Calculated properties

Compound; Space group; System; Theory; Remark; Result; expt.
PtPdGeSi; Pmc21; -; SevenNet-0 (machine-learned potential); -; cell volume per atom 16.0 Å^3/atom; -
orthorhombic Cd2ZnO3; Imm2; -; SevenNet-0+D3(BJ) (machine-learned potential); -; cell volume per atom 15.0 Å^3/atom; -
rhombohedral CaGa2SnO6; R-3; under 3 GPa pressure; r2SCAN meta-GGA; -; "cell length a 5.189 Å; unit-cell edge length c 16.36 Å; density 5.149 g/cm3; average nearest-neighbour interatomic distance 1.985 Å"; -
diamond-cubic Ge; Fd-3m; -; MS2; -; cell volume per atom 22.8 Å^3/atom; volume 22.63 Å³/atom (298 K, diffraction)
orthorhombic Nb2WMo; Cmm2; +0.8% strain applied along the [100] axis; GGA-PBE; -; "cell length a 3.253 Å; b-axis lattice constant 4.570 Å; unit-cell edge length c 9.131 Å; density 11.39 g/cm3; average nearest-neighbour interatomic distance 2.754 Å; shortest Mo–X distance (X in the first shell) 2.711 Å"; -
rhombohedral Ba2LaSbO6; R-3; strained +0.75% in shear between [1-100] and [11-20]; r2SCAN meta-GGA; doubtful; hole effective mass (harmonic mean over directions) 6.664 mₑ; -
hexagonal FeCoSn2; P6/mmm; -; MACE-MPA-0 (machine-learned potential); -; cell volume per atom 17.4 Å^3/atom; -
trigonal Al2PAs; P3m1; -4.5% biaxial strain in (11-20), no Poisson relaxation; HSE06@PBE; -; theoretical smallest valence-to-conduction band gap at the same k-point 2.553 eV; -